Task: estimate the DFT (r2SCAN) result for Sc2Re in C2/m.
Answer: crystallographic density Dx 7.71 g/cm³, formation energy with respect to competing phases 29 meV atom⁻¹, cohesive energy Ec 5.36 eV atom⁻¹ and Fermi-level density of states 0.52 per eV per atom

Q: What does DFT (r2SCAN) give for trigonal InSc3LaN5 in P3?
A: The calculated band gap Eg is 0.17 eV.

Q: What does DFT (r2SCAN) give for SiTeI2 in Pna21?
A: The cell volume per atom is 43.0 A^3/atom.

Task: estimate the r2SCAN+rVV10 result for the (100) surface of SiNBr in Pbca.
Answer: IP 6.85 eV

Q: What does DFT (r2SCAN) give for triclinic Pd13S2(0 0 1) surface in P-1?
A: The surface energy γ is 1.08 J/m^2.

Q: What does DFT (r2SCAN) give for tetragonal Fe2SiO4 (iron orthosilicate) in I-42d?
A: The bulk modulus K is 139 GPa.
In the lab, Fe2SiO4 (γ (spinel), Fd-3m) shows a bulk modulus of 205 GPa (adiabatic, ultrasonic).

Q: What does DFT (r2SCAN) give for orthorhombic NbCu2O4F in Pma2?
A: The cell volume per atom is 13.0 A^3/atom.

Task: estimate the DFT (r2SCAN) result for hexagonal Ga3ZnU2 in P6_3/mmc.
Answer: cell volume per atom 19.1 A^3/atom

Task: estimate the derived from diffusion Monte Carlo on cohesion (with LDA's fixed nodes) and from the RPA on formation and cohesion (on r2SCAN's orbitals) result for monoclinic C9S in C2/m.
Answer: cohesive-energy deficit in the random-phase approximation (RPA) 0.49 eV atom⁻¹

Q: What does DFT (r2SCAN) give for hexagonal MoLa2O6 in P-6 (spin-paired calculation)?
A: The cell volume per atom is 14.9 A^3/atom.
Measurements on MoLa2O6 (I-42m) find a volume of 14.85 Å³/atom (diffraction).

Task: estimate the r2SCAN+rVV10 result for monoclinic NiYLaS5 in C2/m (spin-paired calculation).
Answer: E_f -1.61 eV atom⁻¹

Q: What does r2SCAN+rVV10 give for Mn3TeCl10 in Pnn2?
A: The cell volume per atom is 23.6 A^3/atom.

Task: estimate the DFT (r2SCAN) result for rhombohedral FeCaTe2 in R-3m.
Answer: magnetic moment 0.00 μ_B/atom

Task: estimate the DFT (r2SCAN) result for FeGaGe in Fddd.
Answer: stabilization energy of the best altermagnetic state over the best non-altermagnetic state -21.8 meV per magnetic atom

Q: What does DFT (r2SCAN) give for Sr2CuNiCoFeN4 in I4/mmm?
A: The E_f is -0.39 eV atom⁻¹.

Task: estimate the r2SCAN+rVV10 result for Gd4O5 in I4cm.
Answer: largest atom-resolved magnetic moment 6.97 μB, μ0M 0.00 T and lowest energy among non-FM spin configurations, referenced to FM -8 meV per magnetic atom

Task: estimate the r2SCAN+rVV10 result for triclinic OsSb2O7 in P-1.
Answer: magnetic moment 0.00 μ_B/atom

Task: estimate the DFT (r2SCAN) result for tetragonal Pd2FeNa in P4/mmm.
Answer: magnetic moment 0.00 μ_B/atom

Task: estimate the r2SCAN+rVV10 result for tetragonal Cd2PF(2 1 1) surface in I4_1/amd (remark: perhaps lowered by a distortion).
Answer: surface energy γ 0.68 J/m^2

Task: estimate the r2SCAN+rVV10 result for monoclinic MoInO6 in P2_1/m (remark: the magnetic order is undecided).
Answer: magnetic moment 0.00 μ_B/atom

Q: What does DFT (r2SCAN) give for orthorhombic Zr6O2N in Pnnm?
A: The magnetic moment is 0.00 μ_B/atom.

Q: What does DFT (r2SCAN) give for hexagonal Sc3SrAs3 in P6_3/mmc?
A: The crystallographic density Dx is 3.90 g/cm³, the formation energy with respect to competing phases is 269 meV atom⁻¹, the cohesive energy Ec is 4.36 eV atom⁻¹ and the Fermi-level density of states is 0.33 per eV per atom.

Q: What does DFT (r2SCAN) give for tetragonal Ga3Mn in P4_2/mnm?
A: The spin-spiral energy gain over the lowest collinear state is 0.0 meV per magnetic atom, the deviation from collinearity of the nearest mutually rotated spins in the spin spiral is 0.00 ° and the spin-spiral twist rate q is 0 ° per nm.

Q: What does r2SCAN+U give for orthorhombic FeBi2O5 in Pmc2_1 (remark: the magnetic order is undecided)?
A: The magnetic moment is 0.27 μ_B/atom.